Computed values

According to DFT-LDA, GaSb (uniaxial strain ε = -1.6% along [001]) has a volume of 27.6 Å^3/atom. According to DFT-LDA, Ga₅In₅CoLa₂ (No. 119) ((100) plane strained biaxially by +1%) has an electronic density of states near the Fermi level (within about 0.4 eV) of 0.411 states/eV per atom. At the GGA-PBE level, AlB2-type HfB₂ (No. 191) shows a volume of 10.0 Å^3/atom. As measured, it has a volume of 9.90 Å³/atom (diffraction). At the GGA-PBE level, spinel GeFe₂O₄ shows an a-axis lattice constant of 8.453 angstrom, a crystal density of 5.461 g/cc, an average nearest-neighbor distance ⟨d_NN⟩ of 1.897 angstrom, a minimum first-shell distance around O of 1.804 angstrom and a longest O–neighbour distance in the first coordination sphere of 1.804 angstrom. As measured, it has a = 8.411 Å (spinel, normal spinel) and a density of 5.55 g/cm³ (spinel). At the MEAM (force field) level, Co₃Mn (No. 166) ((0001) biaxial strain, ε_∥ = -1.5%, ε_⊥ = 0) shows an elastic strain energy of 7.538 meV/atom and a ⟨σ_∥⟩ (tension positive) of -7.466 GPa. At the optB88-vdW level, Cu3CTe (Pmmm) shows a volume of 15.7 Å^3/atom. According to PET-MAD-S 1.6 (machine-learned potential), NbW3 (Ama2) has a lowest optical phonon frequency at Γ (imaginary shown as negative) of 101.4 cm⁻¹. According to rev-vdW-DF2, GaB₃N₂As₂ (No. 25) has a crystal density of 4.164 g/cc, an average nearest-neighbor distance ⟨d_NN⟩ of 1.639 angstrom, an a-axis lattice constant of 3.172 angstrom, a cell parameter along the b axis of 6.385 angstrom, a c-axis length of 5.514 angstrom and a mean distance between the gallium site and the 2 closest atoms of 1.811 angstrom. According to DFT-LDA, ordered In₀.₇₅Ga₀.₂₅As₀.₅Sb₀.₅ (No. 115) (remark: doubtful: it includes the strain energy of another functional's geometry) has an enthalpy of formation of -0.11 eV per atom. At the LAK level, Sc₂RuBiO₆ (No. 146) (keeping the BiRuFe₂O₆ lattice) shows a magnetic moment per atom of 0.10 μB per atom. At the r²SCAN level, CuEuSrO₄ (No. 107) shows an electronic density of states near the Fermi level (within about 0.2 eV) of 0.915 states/eV per atom, a near-E_F spin polarization of 75.83 % and a largest single-site spin moment (m_max) of 6.158 μB. According to GGA-PBEsol, In₄SiO₈ (No. 12) (at 1.5 GPa) has an average electron effective mass of 0.22 m_e. According to GGA-PBEsol, Nb₅HfCN₅ (No. 156) has an electronic density of states near the Fermi level (within about 0.4 eV) of 0.407 states/eV per atom. At the GFN1-xTB (tight binding) level, ordered NiSi₀.₇₅Ge₀.₂₅ (No. 6) ((010) biaxial strain, ε_∥ = -2.25%, ε_⊥ = 0) (remark: doubtful: it relaxed to a cell whose proportions differ from the given one's by over 8%) shows an elastic strain energy of 9.574 meV/atom and a ⟨σ_∥⟩ (tension positive) of -5.276 GPa. According to r²SCAN, low cristobalite (SiO₂) ((001) plane strained biaxially by +1.5%) (remark: without LO-TO splitting) has an ω_max(Γ) of 1205 cm⁻¹. In experiments on unstrained SiO2 (P41212), the highest zone-centre phonon is 1196 cm⁻¹ (powder, infrared spectroscopy). At the PET-OMAD-S (machine-learned potential) level, ordered In₀.₅Al₀.₅Bi (No. 47) (shear strain of +3.6% between the [001] and [100] directions) shows an elastic strain energy of 1.903 meV/atom and a σ_shear of 0.639 GPa. According to PET-MAD-S 1.6+D3(BJ) (machine-learned potential), ZnMgPF (No. 187) (remark: without LO-TO splitting) has an ω_max(Γ) of 404 cm⁻¹. According to GGA-PBEsol, AuK₂As (No. 63) (remark: doubtful) has a ⟨ε_∞⟩ of 7.618 and an orientationally averaged refractive index in the long-wavelength limit of 2.760. At the PET-OMat-S (machine-learned potential) level, Bi₃AlGa₂ (No. 186) shows a C44 of 16.62 GPa, a Poisson's ratio (Hill) of 0.272, a longitudinal wave speed c_L in a polycrystal of 3.093 km s⁻¹, a transverse sound velocity v_t of the polycrystalline aggregate of 1.731 km s⁻¹ and a θ_D from the mean sound velocity of 177.4 K. According to PBE+D3(BJ), zinc-blende CdS (No. 216) has a volume of 24.9 Å^3/atom. Experimentally, it has a volume of 24.81 Å³/atom (diffraction). According to PET-OMat-S (machine-learned potential), Co₃Ir (No. 187) ((0001) plane strained biaxially by -1%) has an elastic strain energy of 3.516 meV/atom and a ⟨σ_∥⟩ (tension positive) of -4.771 GPa. According to SevenNet-l3i5 (machine-learned potential), Ti₂PbCaO₆ (No. 25) (remark: doubtful: it relaxed to a cell whose proportions differ from the given one's by over 8%) has a K_0 of 66 GPa. According to GGA-PBE, Ni₂RuPdGe₂Si₂ (No. 6) (at 20 GPa) has a longest Ni–neighbour distance in the first coordination sphere of 2.414 angstrom and a ΔV/V_0 of -9.593 %. According to PET-OMat-S (machine-learned potential), Cr₄NiMgO₈ (No. 216) has a lowest optical phonon frequency at Γ (imaginary shown as negative) of 191.8 cm⁻¹.